Simulation summary

At the r2SCAN0 level, WAl4 (space group Cm, #8) shows an average volume per atom of 15.7 Å3/atom.
At the BEEF-vdW level, LiSrBO3 (space group P2_1/c, #14) shows an average volume per atom of 12.3 Å3/atom. Measurements on it find a volume of 11.64 Å³/atom (diffraction).
At the vdW-DF3-opt2 level, lithium nitrate (LiNO3) (space group R-3c, #167) shows an average volume per atom of 9.4 Å3/atom.
At the HSE06+D3 level, full-Heusler Ru2TiSn shows an average volume per atom of 14.5 Å3/atom.
At the LAK level, potassium cyanide (KCN) (space group Pmmn, #59) shows an average volume per atom of 21.7 Å3/atom.
At the rVV10 level, K3Ta2AsSe11 (space group Cc) shows an average volume per atom of 28.4 Å3/atom. When it is measured, the volume is 27.78 Å³/atom (diffraction).
At the HSE06+D3 level, Heusler Ni2TaAl shows an average volume per atom of 12.5 Å3/atom.
At the PET-OMat (a learned potential that was trained on PBE), at its own relaxed structure and not DFT's level, TiAl3-type VPt3 shows an average volume per atom of 14.9 Å3/atom. In experiments on VPt3 (I4/mmm), the volume is 14.36 Å³/atom (diffraction).
According to r2SCAN+rVV10, alpha-V2O5 (space group Pmmn) has an average volume per atom of 12.3 Å3/atom. In experiments on V2O5 (Pmmn), the volume is 12.65 Å³/atom (diffraction).
According to r2SCAN+rVV10, beta-sodium disulfide (space group P6_3/mmc, #194) has an average volume per atom of 21.5 Å3/atom. When Na2S2 (R-3m) is measured, the volume is 26.23 Å³/atom (diffraction).
At the PBE+D3 level, tin selenohypodiphosphate (Sn2P2Se6) (space group P2_1/c, #14) shows an average volume per atom of 24.6 Å3/atom. As measured, it has a volume of 25.23 Å³/atom (diffraction).
According to HSE06+D3, V2GeC (space group P6_3/mmc, #194) has an average volume per atom of 11.0 Å3/atom.